First-principles data

In the lab, unstrained TiS2 (P-3m1) shows a volume of 19.14 Å³/atom (diffraction). When trigonal TiS2 [P-3m1] ((0001) in-plane biaxial strain of +1.5%) is calculated with PBE+D3(BJ), the cell volume per atom is 18.4 Å³/atom.

When rhombohedral MgCdS2 [R3m] is calculated with PBE, the cell volume per atom is 24.9 Å³/atom.

When tetragonal NiSi3P4 [I-42m] (at 2 GPa) is calculated with r²SCAN (remark: without LO-TO splitting), the maximum zone-center phonon frequency (no LO-TO splitting) is 518 cm^-1.

We ran LDA on orthorhombic IrNiGeSi [Pmn2_1] and found that its cell volume per atom is 13.6 Å³/atom.

When orthorhombic KScSn2O6 [Pmm2] ((010) in-plane biaxial strain of -0.75%) is calculated with PET-OMat-S (machine-learned potential), the strain energy is 0.966 meV/atom and the mean in-plane stress (negative in compression) is -1.494 GPa.

We ran PBEsol+D3 on a two-dimensional (2D) nanosheet of CuSn3O4 (uniaxial strain of +3% in the sheet plane, transverse to the shortest primitive vector) and found that its density of states N(E) averaged over approximately EF ± 0.2 eV is 0.287 states/eV per atom and its maximum local spin moment is 0.009 Bohr magnetons.

When MgZnHf2O6 [R3] (-2.4% biaxial strain in the (0001) plane, other dimensions held) is calculated with r²SCAN, the electron effective mass m* is 1.59 m_0.

We ran PBEsol on cubic GeZrO3 [Pm-3m] and found that its νH is 0.320, its speed of sound (longitudinal, polycrystalline) is 7.147 km/s, its transverse acoustic velocity vT in polycrystalline form is 3.680 km/s and its θD from elastic constants is 514.2 K.

In the lab, unstrained GeF2 (P212121) shows a volume of 16.73 Å³/atom (diffraction). When orthorhombic GeF2 [P2_12_12_1] ((100) in-plane biaxial strain of -1%) is calculated with rev-vdW-DF2, the cell volume per atom is 15.7 Å³/atom.

We ran MACE-MPA-0 (machine-learned potential) on B1 AgCl ((111) in-plane biaxial strain of -2%) and found that its strain energy is 1.661 meV/atom and its mean in-plane stress (negative in compression) is -0.592 GPa.

We ran PET-OMat-S (machine-learned potential) on orthorhombic Au2In3Al [Cmmm] and found that its ΔHf is -0.26 eV atom⁻¹.

We ran r²SCAN on NaLiY2Se4 [Cm] (on the lattice of NaLiY2S4) and found that its nearest-neighbor distance averaged over all atoms is 2.707 Å and its mean bond length between the Se site and its 6 nearest neighbours is 2.778 Å.

When monoclinic Mn4GaAlB4 [C2/m] is calculated with PBE, the cell volume per atom is 9.2 Å³/atom.

When CSnO4 [C2] is calculated with PBEsol, the theoretical density is 5.013 g/cm³, the nearest-neighbor distance averaged over all atoms is 1.640 Å, the lattice parameter a is 6.987 Å, the unit-cell parameter b is 4.226 Å, the c-axis length is 8.741 Å and the β (conventional cell) is 91.36 °.

When InBN2 [P3m1] (at 6 GPa) is calculated with HSE06, the calculated electronic band gap is 1.87 eV.

We ran PBE on tetragonal CrNi6Al [P4/mmm] and found that its density of states N(E) averaged over approximately EF ± 0.2 eV is 1.140 states/eV per atom, its spin polarization near EF is 60.41 % and its maximum local spin moment is 1.698 Bohr magnetons.